Computed values

Fe8B3C (space group P422, tetragonal) by SevenNet-l3i5 (machine-learned potential) => lowest zone-center optical phonon frequency (negative if imaginary) -281.7 cm^-1
Ir6Zn3ZrAl2 (space group Immm, orthorhombic), -1.5% (100) biaxial strain by DFT (r2SCAN) => average volume per atom 13.9 Å3/atom
TaAgPd (space group Ama2) by SevenNet-0 (machine-learned potential) => enthalpy of formation -0.04 eV atom⁻¹
AlBiTe2 (space group C2/c, monoclinic) by optB88-vdW (remark: doubtful: it includes the strain energy of another functional's geometry) => enthalpy of formation -0.22 eV atom⁻¹
CdSnSSe (space group R-3m, rhombohedral) by DFT (PBEsol) (remark: without LO-TO splitting) => top zone-centre optical mode 228 cm^-1
ordered Mg0.5Cd0.5S0.25Te0.75 (space group Cm, monoclinic), -3.6% (001) biaxial strain by DFT (r2SCAN) (remark: without LO-TO splitting) => top zone-centre optical mode 305 cm^-1
ordered Cd0.4Hg0.2Zn0.4S (space group R3m, rhombohedral) by DFT (PBEsol) => lowest zone-center optical phonon frequency (negative if imaginary) 25.36 cm^-1
Sr4SnTe5 (space group I4/mmm) by SG4 => average volume per atom 35.1 Å3/atom
CuAl4GaO8 (space group R3m) by DFT (r2SCAN) => lowest zone-center optical phonon frequency (negative if imaginary) 126.8 cm^-1
CuNCO (space group Cmcm, orthorhombic) by vdW-DF2 (remark: doubtful: it relaxed to a cell whose proportions differ from the given one's by over 8%) => m_e* 0.67 m₀
BeAl2Te2Se2 (space group P1, triclinic) by DFT (PBEsol) (remark: doubtful) => m_e* 0.42 m₀
CaZrSb (space group P4/nmm, tetragonal) by DFT (PBEsol) => electron-phonon resistivity at 300 K 22.7 μΩ·cm
WPtAl (space group P4/nmm, tetragonal) by DFT (PBEsol) => N(E) within ~0.2 eV of E_F 0.401 states/eV per atom, intraband plasma frequency ω_p (isotropic average) 5.383 eV, ħω_p,ab 6.118 eV, bulk resistivity × MFP, directional mean 12.60 10⁻¹⁶ Ω m², ab-plane ρ × λ 9.732 10⁻¹⁶ Ω m², c-axis resistivity scaling figure of merit (ρ_0λ) 30.64 10⁻¹⁶ Ω m²
PbZn3O4 (space group P-4m2, tetragonal) by BLYP => lowest zone-center optical phonon frequency (negative if imaginary) 46.86 cm^-1
CaZrGeO5 (space group C2/c, monoclinic), -1.6% (001) biaxial strain by DFT (PBEsol) (remark: without LO-TO splitting) => top zone-centre optical mode 848 cm^-1
ordered Zr0.5Ti0.5Se2 (space group P2/m, monoclinic), +1.5% (100) biaxial strain by r²SCAN+D3(BJ) => strain energy per atom 4.479 meV/atom, avg. in-plane stress (+ = tension) 2.008 GPa
Mo2MnVPt4 (space group Cmmm) by DFT (r2SCAN) (remark: doubtful; without LO-TO splitting) => top zone-centre optical mode 266 cm^-1
YNbO4 (space group F-43m) by DFT (r2SCAN) => calculated lowest direct bandgap 5.338 eV; vs lab value: YNbO4 (monoclinic fergusonite, C2/c): band gap = 4.56 eV (powder, 300 K, diffuse reflectance)
Ta2NbWRu2 (space group Cmmm) by DFT (PBEsol) => longitudinal wave velocity of the polycrystalline aggregate 5.247 km/s, transverse elastic wave velocity in the polycrystal 2.657 km/s, Debye temperature derived from elastic moduli 353.4 K
Sb2O2S (space group C2/c, monoclinic) by SevenNet-l3i5 (machine-learned potential) (remark: doubtful: it relaxed to a cell whose proportions differ from the given one's by over 8%) => enthalpy of formation -0.88 eV atom⁻¹
BaIrF6 (space group R-3m) by DFT (r2SCAN) => total magnetic moment per atom 0.12 μB per atom
ordered Cs0.4Li0.6H (space group C2/m, monoclinic) by DFT (PBEsol) => m_e* 0.80 m₀
ordered MgSi0.5Ge0.5P0.5Sb1.5 (space group P1, triclinic) by HSEsol => calculated band-gap energy 1.20 eV
RbCuS (space group P63/mmc, hexagonal) by DFT (r2SCAN) => enthalpy of formation -0.82 eV atom⁻¹
MgPtCuIn (space group F-43m, cubic) by DFT-LDA => calculated band-gap energy 0.00 eV
K2BaCd2O4 (space group C2/m, monoclinic) by DFT (PBEsol) => K_0 45 GPa
Pd3Cu2Ge (space group Cmmm, orthorhombic), uniaxial strain ∥ [010]: -3% by r²SCAN+SOC => average volume per atom 13.6 Å3/atom
Na2Li2TiO4 (space group C2/m, monoclinic) by PET-OMat-S (machine-learned potential) => average volume per atom 11.2 Å3/atom
InAlBP3 (space group P3m1, trigonal), in the unit cell of InAlBAs3 by hybrid DFT (HSE06) (remark: without LO-TO splitting) => top zone-centre optical mode 666 cm^-1
Be3HgTe4 (space group P-43m, cubic) by r²SCAN+D3(BJ) => average volume per atom 25.2 Å3/atom
CoAg7 (space group Fmmm) by HSE12s => N(E) within ~0.4 eV of E_F 0.251 states/eV per atom, max. atomic spin moment m_s 2.075 μ_B
HfZrSi2 (space group Amm2) by hybrid DFT (HSE06) (remark: doubtful: it includes the strain energy of another functional's geometry) => enthalpy of formation -0.95 eV atom⁻¹